Q: What does LDA+SOC give for trigonal TaO₂ (P3̄m1, #164)?
A: The volume is 12.1 Å³ per atom.
As measured, TaO2 (I41/a) has a volume of 11.31 Å³/atom (diffraction).

Q: What does r2SCAN+SOC give for rhombohedral Hf₂GaC (R3m, #160)?
A: The density of states within about 0.2 eV of the Fermi level is 0.243 states/eV per atom and the mean Fermi velocity is 6.383 10⁵ m/s.

Task: estimate the PBEsol+DMFT result for epsilon-Co₃N (-0.75% biaxial strain in the (11-20) plane).
Answer: largest lasting moment of a d shell in the paramagnet 0.501 μB, largest instantaneous moment of a d shell 1.549 μB and mass enhancement of the quasiparticles 2.019

Task: estimate the optB88-vdW result for orthorhombic SnPb₃STeSe₂ (Pmm2, #25) (remark: doubtful: it includes the strain energy of another functional's geometry).
Answer: energy of mixing from SnPb3STe3 and SnPb3SSe3 in the Pmm2 structure 9.744 meV/atom

Task: estimate the WC result for Cd6Te5Se (P31m) (remark: doubtful: it includes the strain energy of another functional's geometry).
Answer: energy of mixing from CdSe and CdTe in the P63mc structure 3.769 meV/atom

Q: What does LDA give for trigonal Zr₃STe₅ (P3m1, #156)?
A: The density of states within about 0.2 eV of the Fermi level is 0.335 states/eV per atom.

Q: What does r2SCAN give for trigonal Pt₃CuAl₂ (P3m1, #156)?
A: The elastic constant C33 is 319.9 GPa, the elastic constant C44 is 37.10 GPa, the Poisson's ratio (Hill average) is 0.368, the longitudinal speed of sound in a polycrystal is 4.298 km/s, the transverse speed of sound in a polycrystal is 1.964 km/s and the elastic Debye temperature is 269.2 K.

Task: estimate the PBEsol result for tetragonal CuAlSiSe₄ (I4̄, #82).
Answer: bulk modulus 48 GPa

Q: What does HSE06 give for orthorhombic Ca₂MgNi₂ (Immm, #71)?
A: The theoretical band gap is 0.00 eV.

Q: What does vdW-DF-cx give for Pd2Ge (I4/mmm)?
A: The theoretical band gap is 0.00 eV.

Task: estimate the r2SCAN result for FrYSe2 (R-3m).
Answer: lowest optical phonon at the zone centre (negative if imaginary) 47.48 cm⁻¹

Q: What does r2SCAN give for tetragonal Rb₂CaCl₂Br₂ (I4/mmm, #139)?
A: The volume is 35.3 Å³ per atom.

Q: What does r2SCAN give for monoclinic SiO₂ (C2, #5) (-0.75% uniaxial strain along [100])?
A: The static dielectric constant is 3.3.
When unstrained SiO2 (amorphous) is measured, the static permittivity is 3.78 (298 K).

Q: What does PBEsol give for triclinic AgZn₃InTe₅ (P1, #1)?
A: The lowest optical phonon at the zone centre (negative if imaginary) is 32.06 cm⁻¹.

Q: What does r2SCAN give for Zr3Ir6Fe2Co (C2/m) (remark: doubtful: it relaxed to a cell whose proportions differ from the given one's by over 8%)?
A: The formation energy is -0.57 eV per atom.

Task: estimate the r2SCAN result for cubic MgCu₄Tl (F4̄3m, #216).
Answer: volume 14.5 Å³ per atom

Task: estimate the PBEsol result for trigonal ScAl₂Si₂ (P3̄m1, #164).
Answer: density of states within about 0.2 eV of the Fermi level 0.363 states/eV per atom

Q: What does HISS give for tetragonal YLuNi₂Sb₂ (P4̄m2, #115) (remark: doubtful: it includes the strain energy of another functional's geometry)?
A: The energy of mixing from YNiSb and LuNiSb in the F-43m structure is 2.351 meV/atom.

Q: What does MACE-MPA-0 (machine-learned potential) give for rhombohedral WTi₂TaC₄ (R3m, #160) (remark: without LO-TO splitting)?
A: The highest zone-center phonon frequency is 686 cm⁻¹.

Q: What does PBEsol give for half-Heusler TaIrGe (-2% biaxial strain in the (110) plane) (remark: without LO-TO splitting)?
A: The highest zone-center phonon frequency is 225 cm⁻¹.

Q: What does rMGGAC give for trigonal KInO₂ (P3̄m1, #164)?
A: The mean electron effective mass is 0.35 electron masses.

Q: What does SevenNet-l3i5 (machine-learned potential) give for rhombohedral CdZn₃Te₄ (R3m, #160) (+4.5% uniaxial strain along [11-20], other dimensions held)?
A: The energy relative to the unstrained cell is 12.64 meV/atom and the uniaxial stress, positive in tension is 2.787 GPa.

Task: estimate the r2SCAN+rVV10 result for cubic ScAuZnIn (F4̄3m, #216).
Answer: density of states within about 0.2 eV of the Fermi level 0.297 states/eV per atom and mean Fermi velocity 8.503 10⁵ m/s

Q: What does PBEsol give for triclinic SrHfSe₃ (P1̄, #2)?
A: The formation energy is -1.55 eV per atom.

Task: estimate the PET-OMAD-S (machine-learned potential) result for trigonal Cd₃Zn₃S₂Te₄ (P3m1, #156).
Answer: shear modulus (Hill average) 17.93 GPa, Young's modulus (Hill average) 47.89 GPa, elastic constant C11 69.49 GPa, elastic constant C12 37.10 GPa, elastic constant C13 33.22 GPa and elastic constant C33 92.95 GPa

Q: What does r2SCAN give for tetragonal AlBN₂ (P4̄m2, #115) (at 7.5 GPa) (remark: doubtful: two programs disagree under PBEsol)?
A: The lattice thermal conductivity along the c axis at 300 K is 108.4 W/(m K).

Task: estimate the r2SCAN result for rhombohedral Ga₅P₄As (R3m, #160).
Answer: hole mass (harmonic mean over directions) 0.227 m_e

Task: estimate the r2SCAN+D3(BJ) result for tetragonal GaAl₂PAs₂ (I4̄m2, #119).
Answer: theoretical band gap 1.74 eV

Q: What does PBEsol give for MgHg2S3 (Immm)?
A: The density is 7.348 g/cm³, the mean distance to the nearest neighbour is 2.645 Å, the lattice constant a is 3.834 Å, the lattice constant b is 5.309 Å, the lattice constant c is 11.58 Å and the mean distance from the Hg site to its 6 nearest neighbours is 2.729 Å.

Task: estimate the r2SCAN+D3(BJ)-ATM result for trigonal SiC (P3m1, #156) (+3% biaxial strain in the (11-20) plane).
Answer: volume 10.8 Å³ per atom
Experiment gives unstrained SiC (R3m) a volume of 10.34 Å³/atom (diffraction).

Q: What does LDA give for tetragonal Cu₂ZnPbTe₄ (I4̄2m, #121)?
A: The theoretical band gap is 0.00 eV.

Task: estimate the HISS result for orthorhombic KInSe (Cmcm, #63).
Answer: mean electron effective mass 0.16 electron masses